Benchmark for C5H6N4O5 (P21/c)

Volume. Calculations give 9.04 Å³/atom with r2SCAN+rVV10. In the lab it is 9.75 Å³/atom (296 K, diffraction).